L21 TiCu$_{2}$Al, +1.6% equibiaxial strain in (001), other strain components zero; HISS; calculated bandgap energy 0.0 eV
SrRhGa in P4/nmm, (001)-plane biaxial strain: +0.75%; OFR2; calculated bandgap energy 0.0 eV
MgTiIrIn in F-43m; HSE06; calculated bandgap energy 1.2 eV
SrCdCu$_{4}$O$_{6}$ in Pmm2; PBEsol+DMFT; calculated bandgap energy 1.7 eV
MgZn$_{4}$Te$_{2}$Se$_{3}$ in Cm; DD-r2SCANH; calculated bandgap energy 2.6 eV
NaSbF6 in R-3; PBE0@PBE; calculated bandgap energy 8.5 eV
GaAl$_{2}$BP$_{4}$ in P3m1; r2SCAN50; calculated bandgap energy 3.8 eV
InGaPAs in P3m1; HSE06; calculated bandgap energy 0.8 eV
GaAlS$_{3}$ in Cc; LDA+SOC; calculated bandgap energy 2.0 eV
CdSb2 in I4122, +1.5% biaxial strain in the (110) plane; WC; calculated bandgap energy 0.0 eV
K$_{2}$PbS$_{2}$O$_{8}$ in R-3m; r2SCAN; calculated bandgap energy 5.1 eV
CsAlTe$_{2}$ in C2/c; r2SCAN; calculated bandgap energy 2.4 eV
Bi$_{2}$OS$_{2}$ in P4/nmm, (001)-plane biaxial strain: +1%; mBEEF; calculated bandgap energy 1.1 eV [experimental value: unstrained Bi2OS2 (tetragonal layered, CeOBiS2 type, P4/nmm): band gap = 0.99 eV (powder, diffuse reflectance)]
Sr4ZnIn in P4/mmm, -1.2% uniaxial strain along [001]; PBEsol; calculated bandgap energy 0.0 eV
Mg2PtAg in Fm-3m; HSE06; calculated bandgap energy 0.0 eV
chalcopyrite magnesium silicon arsenide, -3% equibiaxial strain in (110), other strain components zero; sX-LDA; calculated bandgap energy 1.3 eV [experimental value: unstrained MgSiAs2 (I-42d): band gap = 1.83 eV]